Simulation summary

When CaCu2GeTe4 (I-4) is calculated with r2SCAN, the density is 5.060 g cm⁻³, the average nearest-neighbor distance ⟨d_NN⟩ is 2.660 angstrom, the cell parameter a is 6.226 angstrom, the c is 12.70 angstrom and the mean bond length between the Ca site and its 4 nearest neighbours is 3.005 angstrom.
We ran SOGGA on AlSe3Ti (Pnma) (remark: doubtful: it includes the strain energy of another functional's geometry) and found that its E_form is -0.8 eV/atom.
We ran r2SCANh on Br6OsTl (R-3m) (+1.5% uniaxial strain along [11-20]) and found that its magnetic moment per atom is 0.0 μB per atom.
We ran MACE-MPA-0 (machine-learned potential) on ScNbMnFe (P4/nmm) and found that its atomic volume is 15 A^3/atom.
We ran r2SCAN on PtSbTa5V (Pmm2) and found that its incompressibility is 208 GPa.
We ran r2SCAN+rVV10 on Cl6Na2Os (R-3) (-1.5% biaxial strain in the (0001) plane) (remark: doubtful) and found that its atomic volume is 23 A^3/atom.
When Pd7W (I4/mmm) is calculated with PBEsol, the calculated band-gap energy is 0.0 eV.
When NaRbTe2Zn (C2/c) is calculated with HSE06, the calculated band-gap energy is 2.6 eV.
We ran PBEsol+DMFT on AlMn3Te6 (Pm) and found that its maximum dynamically screened moment of a d shell in the paramagnetic state is 3.558 μ_B and its largest instantaneous d-shell magnetic moment is 3.712 μ_B.
We ran PBEsol on IrYF6 (R-3) and found that its calculated band-gap energy is 2.1 eV.
When Ca4ClPS2 (I4/mmm) is calculated with PBEsol, the elastic stiffness c13 is 20.12 GPa, the elastic stiffness c33 is 99.77 GPa, the elastic stiffness c44 is 28.29 GPa, the ν_VRH is 0.223, the longitudinal sound speed in the polycrystalline material is 6.217 km/s and the polycrystalline transverse sound velocity is 3.713 km/s.
When Na2SeS (P63mc) (-1.6% biaxial strain in the (10-10) plane) is calculated with r2SCAN, the atomic volume is 23 A^3/atom.
We ran r2SCAN on ordered Nb0.25Ta0.75B (Pmm2) and found that its E_form is -0.9 eV/atom.
We ran PBEsol on AlAsNiSe (R3m) (on the lattice of ZnAlAsSe) (remark: doubtful) and found that its magnetic moment per atom is 0.0 μB per atom.
We ran HSE06 on AuCu (Pm-3m) (-1.2% biaxial strain in the (001) plane) and found that its electronic density of states near the Fermi level (within about 0.2 eV) is 0.231 states/eV per atom and its mean Fermi speed is 15.46 10⁵ m/s.
When CrTe2 (C2/m) (spins up-up-down) is calculated with mBEEF, the magnetic moment per atom is 0.3 μB per atom. Experiment gives CrTe2 (P-3m1) a saturation moment per atom of 0.5667 μB.